Experiment gives NiWO4 (P2/c) a highest zone-centre phonon of 890 cm⁻¹ (wolframite, monoclinic P2/c, powder, Raman spectroscopy). Within MS2, NiWO4 in P2/c, no. 13 (remark: without LO-TO splitting) is found to have a highest optical phonon frequency at Γ of 865 1/cm.

Experiment gives MgWO4 (P2/c) a highest zone-centre phonon of 917 cm⁻¹ (Raman spectroscopy). Within vdW-DF2, wolframite-type MgWO4 (remark: without LO-TO splitting) is found to have a highest optical phonon frequency at Γ of 858 1/cm.

When SiP2O7 (Pa-3) is measured, the highest zone-centre phonon is 1234 cm⁻¹ (cubic, polycrystal, Ag mode, Raman spectroscopy). Within RPBE, cubic SiP2O7 in Pa-3, no. 205 (remark: without LO-TO splitting) is found to have a highest optical phonon frequency at Γ of 1285 1/cm.

chalcopyrite AgGaTe2 was studied in vdW-DF-cx (remark: without LO-TO splitting), where its highest optical phonon frequency at Γ equals 199 1/cm.

Experimentally, CuInS2 (I-42d) has a highest zone-centre phonon of 328 cm⁻¹ (infrared spectroscopy). chalcopyrite CuInS2 in I-42d, no. 122 was studied in SCAN (remark: without LO-TO splitting), where its highest optical phonon frequency at Γ equals 321 1/cm.

Experiment gives Co3O4 (Fd-3m) a highest zone-centre phonon of 691 cm⁻¹ (spinel, 312 K, A1g, Raman-active modes only). Within r²SCAN+D3, spinel Co3O4 (remark: D3 may have made this false; without LO-TO splitting) is found to have a highest optical phonon frequency at Γ of 694 1/cm.

Experiment gives CuGaS2 (I-42d) a highest zone-centre phonon of 372 cm⁻¹ (chalcopyrite, Raman spectroscopy). chalcopyrite CuGaS2 was studied in rVV10 (remark: without LO-TO splitting), where its highest optical phonon frequency at Γ equals 334 1/cm.

Measurements on CuI (F-43m) find a highest zone-centre phonon of 133.3 cm⁻¹ (zinc blende (gamma), single crystal, 10 K, first-order Raman scattering). γ-CuI was studied in PET-MAD, harmonic, on a structure that the potential relaxed and DFT didn't (remark: without LO-TO splitting), where its highest optical phonon frequency at Γ equals 135 1/cm.